Simulation summary

Q: What does PBE give for half-Heusler ScAuSn in F-43m (-1.5% uniaxial strain along [001])?
A: The mass density is 8.714 g/cc, the mean distance to the closest neighbouring atom is 2.816 Å, the shortest center-to-vertex distance in the Sn coordination polyhedron is 2.816 Å, the longest center-to-vertex distance in the Sn coordination polyhedron is 2.816 Å and the ⟨ε⊥⟩ is 0.521 %.

Task: estimate the PBEsol result for Hf2 La1 O7 Sc1 in #71 (ordered, space group C2, 67% unlike pairs) (remark: doubtful: the cells may differ in a second way, such as a distortion that only some of them made, so their differences needn't come from the stated change).
Answer: mass density 7.920 g/cc, mean distance to the closest neighbouring atom 2.102 Å, unit cell dimension a 7.106 Å, cell length b 7.302 Å and cell length c 10.55 Å

Q: What does PBEsol give for Bi1 Cd1 K1 in #129?
A: The mass density is 6.054 g/cc, the mean distance to the closest neighbouring atom is 3.213 Å, the unit cell dimension a is 4.875 Å, the cell length c is 8.322 Å and the average distance from the Cd site to its 4 nearest neighbors is 3.027 Å.

Task: estimate the PBEsol result for InGa3P4 in Amm2.
Answer: mass density 4.348 g/cc, mean distance to the closest neighbouring atom 2.377 Å, unit cell dimension a 3.921 Å, cell length b 7.852 Å, cell length c 11.11 Å and average distance from the P site to its 4 nearest neighbors 2.405 Å

Task: estimate the PBEsol result for Cs2TeI6 in Fm-3m.
Answer: mass density 4.903 g/cc, mean distance to the closest neighbouring atom 3.193 Å, unit cell dimension a 11.61 Å and average distance from the Te site to its 6 nearest neighbors 2.933 Å
In the lab, Cs2TeI6 (Fm-3m) shows a density of 4.7 g/cm³ (cubic) and a = 11.589 Å (10 K, time-of-flight neutron powder diffraction).

Task: estimate the PBE result for Au1 Ir1 Mo6 in #200 (under biaxial strain of +1% in the (110) plane).
Answer: mass density 12.55 g/cc, mean distance to the closest neighbouring atom 2.541 Å, longest center-to-vertex distance in the Au coordination polyhedron 2.842 Å and out-of-plane strain normal to (110) -1.175 %

Task: estimate the PBE result for W2Si3 in Fmmm.
Answer: mass density 10.17 g/cc, mean distance to the closest neighbouring atom 2.572 Å, unit cell dimension a 3.298 Å, cell length b 4.471 Å, cell length c 20.02 Å and average distance from the Si site to its 14 nearest neighbors 2.870 Å

Q: What does PBE give for Mg1 Ni1 O2 in #166?
A: The mass density is 5.057 g/cc and the mean distance to the closest neighbouring atom is 2.110 Å.